BaAg2 in P6/mmm / DFT-r2SCAN / average volume per atom 29.7 Å3/atom [measured: BaAg2 (Imma): volume 27.99 Å³/atom (293 K, diffraction)]
YLu in P$\bar{6}$m2, superlattice with 3/3 periodicity / r2SCAN+SOC / average volume per atom 31.1 Å3/atom
GaAlO$_{3}$ in R3c / DFT (LDA) / computed band gap 3.97 eV [measured: GaAlO3 (alloy, R-3c): band gap 6.45 eV (film, XPS energy-loss onset)]
MgLa$_{2}$N$_{2}$ in I4/mmm / PET-OMAD-S (machine-learned potential) / average volume per atom 19.3 Å3/atom